Al1 Ga2 N4 Y1 [Pm, #6], -1.6% biaxial strain in the (001) plane by DFT-LDA => lattice constant a 5.129 Å, lattice parameter b 3.225 Å, unit-cell edge length c 5.847 Å, ρ_calc 5.346 g/cm^3, ⟨dNN⟩ 1.920 Å, minimum first-shell distance around Y 2.112 Å
As2 Ho1 Ni1 Sr1 [Cmc2₁, #36] by DFT (PBE) => lattice constant a 4.172 Å, lattice parameter b 16.07 Å, unit-cell edge length c 6.983 Å
Pd4GeSn [P-6m2], at 7.5 GPa by r2SCAN meta-GGA => lattice constant a 4.377 Å, unit-cell edge length c 5.526 Å, ρ_calc 11.18 g/cm^3, ⟨dNN⟩ 2.594 Å, Pd-site bond distance averaged over the first neighbor shell 2.819 Å
In9 La2 Sc1 [P3̄m1, #164], +2% biaxial strain in the (0001) plane by DFT (PBEsol) => lattice constant a 6.683 Å, unit-cell edge length c 7.892 Å, ρ_calc 7.377 g/cm^3, ⟨dNN⟩ 3.193 Å, minimum first-shell distance around In 3.156 Å, longest In–X distance (X = first-shell neighbor) 3.429 Å
C2 Hf1 N2 Ti3 [Pmm2, #25] by DFT (PBEsol) => lattice constant a 3.074 Å, lattice parameter b 4.318 Å, unit-cell edge length c 6.158 Å, ρ_calc 7.601 g/cm^3, ⟨dNN⟩ 2.139 Å
Tb2Mn3Ni9As7 [P-6] by DFT (PBE) => lattice constant a 9.467 Å, unit-cell edge length c 3.837 Å
Cd4 Gd1 Pd2 [P4₂/mnm, #136] by PBE+U => lattice constant a 8.429 Å, unit-cell edge length c 4.292 Å
Mn3 Sn2 Ti3 [P6̄m2, #187], +0.5% uniaxial strain along [0001] by DFT (PBE) (remark: doubtful) => lattice constant a 5.813 Å, unit-cell edge length c 4.518 Å, ρ_calc 6.855 g/cm^3, ⟨dNN⟩ 2.784 Å, minimum first-shell distance around Ti 2.748 Å, longest Ti–X distance (X = first-shell neighbor) 3.064 Å
PbPdCo2O4 [P2/m] by DFT (PBEsol) => lattice constant a 4.874 Å, lattice parameter b 2.915 Å, unit-cell edge length c 6.551 Å, ρ_calc 9.115 g/cm^3, ⟨dNN⟩ 1.970 Å, β (conventional cell) 104.1 deg
La3 O7 Ta1 [Cmmm, #65], +1% biaxial strain in the (001) plane by DFT (PBE) => lattice constant a 7.815 Å, lattice parameter b 11.28 Å, unit-cell edge length c 3.944 Å, ρ_calc 6.780 g/cm^3, ⟨dNN⟩ 2.183 Å, minimum first-shell distance around Ta 1.972 Å
Cr1 Mo1 N2 [Pmm2, #25] by DFT (PBEsol) => lattice constant a 2.705 Å, lattice parameter b 2.765 Å, unit-cell edge length c 4.759 Å, ρ_calc 8.208 g/cm^3, ⟨dNN⟩ 2.074 Å, minimum first-shell distance around N 2.061 Å
Bi2Al4O9 [Pbam] by DFT (PBEsol) => lattice constant a 7.692 Å, lattice parameter b 8.151 Å, unit-cell edge length c 5.709 Å, ρ_calc 6.216 g/cm^3, ⟨dNN⟩ 1.858 Å, minimum first-shell distance around O 1.746 Å [measured: a = 7.712, b = 8.112, c = 5.708 Å (diffraction, on the paper's own axes), density = 6220 kg/m³]
Al3 Cd2 In1 O8 [Cm, #8], +4.5% biaxial strain in the (001) plane by DFT (PBEsol) => lattice constant a 18.82 Å, lattice parameter b 3.345 Å, unit-cell edge length c 5.355 Å, ρ_calc 5.469 g/cm^3, ⟨dNN⟩ 1.965 Å, minimum first-shell distance around In 2.154 Å
O4 P1 Sc1 [I4̄, #82] by DFT (PBE) => lattice constant a 5.722 Å, unit-cell edge length c 8.094 Å, ρ_calc 1.754 g/cm^3, ⟨dNN⟩ 1.614 Å, minimum first-shell distance around O 1.544 Å, longest O–X distance (X = first-shell neighbor) 1.544 Å [measured: O4 P1 Sc1 (tetragonal, I41/amd): density = 3.7 g/cm³]
TlSe-type In₀.₅Ga₀.₅Se by r2SCAN meta-GGA => lattice constant a 8.118 Å, unit-cell edge length c 6.331 Å, ρ_calc 5.452 g/cm^3, ⟨dNN⟩ 2.617 Å, minimum first-shell distance around Se 2.434 Å, longest Se–X distance (X = first-shell neighbor) 2.434 Å [measured: a = 8.051, c = 6.317 Å (X-ray diffraction)]
ordered Cd₀.₈Zn₀.₂Se [I4̄m2, #119], +1.6% uniaxial strain along [001] by r2SCAN meta-GGA => lattice constant a 4.229 Å, unit-cell edge length c 30.93 Å, ρ_calc 5.464 g/cm^3, ⟨dNN⟩ 2.605 Å, minimum first-shell distance around Zn 2.494 Å, longest Zn–X distance (X = first-shell neighbor) 2.494 Å
O4 Sc1 Ta1 [I4̄m2, #119] by DFT-LDA => lattice constant a 3.902 Å, unit-cell edge length c 10.11 Å, ρ_calc 6.254 g/cm^3, ⟨dNN⟩ 1.980 Å
hexagonal InGaO₃ [P6₃/mmc, #194], -1% biaxial strain in the (0001) plane by DFT (PBEsol) => lattice constant a 3.295 Å, unit-cell edge length c 12.18 Å, ρ_calc 6.743 g/cm^3, ⟨dNN⟩ 1.987 Å, minimum first-shell distance around In 2.184 Å, longest In–X distance (X = first-shell neighbor) 2.184 Å [measured: unstrained InGaO3 (P63/mmc): a = 3.31, c = 12.039 Å (database record of J. Inorg. Nucl. Chem. 30)]
Al2 O6 Sn1 Sr1 [R32, #155], at 12 GPa by DFT (PBEsol) => lattice constant a 5.172 Å, unit-cell edge length c 12.67 Å, ρ_calc 6.049 g/cm^3, ⟨dNN⟩ 1.926 Å
anatase TiO₂ [I4₁/amd, #141], +1.5% biaxial strain in the (001) plane by DFT (PBEsol) => lattice constant a 3.830 Å, unit-cell edge length c 9.360 Å, ρ_calc 3.864 g/cm^3, ⟨dNN⟩ 1.951 Å, minimum first-shell distance around O 1.951 Å, longest O–X distance (X = first-shell neighbor) 1.968 Å [measured: unstrained TiO2 (C5 (anatase) type, I41/amd): a = 3.76, c = 9.45 Å; unstrained TiO2 (anatase, I41/amd): density = 3.84 g/cm³ (theoretical density)]
Al1 As4 Ga3 In1 P1 [Cm, #8] by r2SCAN meta-GGA => lattice constant a 21.01 Å, lattice parameter b 4.034 Å, unit-cell edge length c 5.714 Å, ρ_calc 4.856 g/cm^3, ⟨dNN⟩ 2.442 Å, β (conventional cell) 105.7 deg
Bi4 Pb7 Se13 [C2/m, #12], +0.5% uniaxial strain along [100] by DFT (PBEsol) => lattice constant a 14.07 Å, lattice parameter b 4.198 Å, unit-cell edge length c 23.40 Å, ρ_calc 8.017 g/cm^3, ⟨dNN⟩ 2.891 Å, minimum first-shell distance around Se 2.775 Å [measured: Bi4 Pb7 Se13 (C2/m): a = 13.991, b = 4.262, c = 23.432 Å (300 K, on the paper's own axes); unstrained Bi4 Pb7 Se13 (monoclinic, C2/m): density = 8.06 g/cm³ (single crystal, 100 K, X-ray density)]
ordered Hf₀.₅Zr₀.₅Se₂ [R3̄m, #166], +1% biaxial strain in the (0001) plane by DFT (PBEsol) => lattice constant a 5.004 Å, unit-cell edge length c 17.74 Å, ρ_calc 7.584 g/cm^3, ⟨dNN⟩ 2.656 Å, minimum first-shell distance around Hf 2.637 Å, longest Hf–X distance (X = first-shell neighbor) 2.903 Å
Ga1 La1 O3 [Imma, #74], -0.75% biaxial strain in the (010) plane by DFT (PBEsol) => lattice constant a 5.425 Å, lattice parameter b 7.790 Å, unit-cell edge length c 5.489 Å, ρ_calc 7.347 g/cm^3, ⟨dNN⟩ 2.046 Å, minimum first-shell distance around La 2.367 Å [measured: unstrained Ga1 La1 O3 (perovskite, Pnma): density = 7.208 g/cm³ (from unit-cell volume)]